Calculated properties

* cubic Li₃Sb: r2SCAN meta-GGA volume 17.4 Å³/atom; vs observed: volume 17.75 Å³/atom (diffraction)
* Li₄ZnCd₃As₄ in P-43m: PET-OMAD-S (machine-learned potential) shear modulus (Hill average) 32.76 GPa, Young's modulus (Hill average) 81.14 GPa, highest zone-centre vibration of the computed cell 321.0 cm⁻¹, energy of mixing from LiZnAs and LiCdAs in the F-43m structure 4.042 meV/atom, Poisson's ratio (Hill average) 0.238, longitudinal speed of sound in a polycrystal 4.275 km/s
* rutile-type SiO₂, -2% uniaxial deformation along [110]: PBEsol+D3(BJ) calculated band gap 5.52 eV; vs observed: unstrained SiO2 (P42/mnm): optical gap 8.75 eV (single crystal, 290 K, optical absorption threshold)
* AuCu3-type YPt₃: optB88-vdW volume 17.6 Å³/atom; vs observed: volume 16.93 Å³/atom (diffraction)
* CsInSe2 in I4/mcm: DFT (PBEsol) formation energy -0.90 eV/atom
* AgPt in P-3m1: PET-OMAD-S (machine-learned potential) elastic constant C44 36.50 GPa, Poisson's ratio (Hill average) 0.350, longitudinal speed of sound in a polycrystal 4.039 km/s, transverse speed of sound in a polycrystal 1.938 km/s, elastic Debye temperature 259.4 K
* zincblende ZnS: B3LYP calculated band gap 3.61 eV; vs observed: band gap 3.7 eV (295 K, optical transmission)
* orthorhombic OsB₂, (010) biaxial strain, ε = -1.2%: DFT (PBEsol) density of states within about 0.2 eV of the Fermi level 0.194 states/eV per atom, Drude plasma energy (mean over directions) 4.591 eV, resistivity times mean free path, ρλ (mean over directions) 15.26 10⁻¹⁶ Ω m², energy relative to the unstrained cell 5.708 meV/atom, mean in-plane stress, positive in tension -8.737 GPa
* AlScIn₂N₄ in R-3m: DFT (PBEsol) elastic constant C13 99.68 GPa, elastic constant C33 407.8 GPa, elastic constant C44 101.0 GPa, Poisson's ratio (Hill average) 0.259, longitudinal speed of sound in a polycrystal 7.359 km/s, transverse speed of sound in a polycrystal 4.196 km/s
* rhombohedral Al₄C₃ in R-3m, +0.75% uniaxial deformation along [0001]: PET-OMat-S (machine-learned potential) volume 11.7 Å³/atom; vs observed: unstrained Al4C3 (R-3m): volume 11.42 Å³/atom (diffraction)
* InBNSb in R3m: DFT (PBEsol) (remark: without LO-TO splitting) highest zone-center phonon frequency 894 cm-1
* ZrVB₂ in P4/mmm: DFT (PBEsol) resistivity times mean free path, ρλ (mean over directions) 9.403 10⁻¹⁶ Ω m², resistivity times mean free path, ρλ (in the basal plane) 9.573 10⁻¹⁶ Ω m², resistivity times mean free path, ρλ (along c) 9.081 10⁻¹⁶ Ω m², Poisson's ratio (Hill average) 0.253, longitudinal speed of sound in a polycrystal 7.748 km/s, transverse speed of sound in a polycrystal 4.454 km/s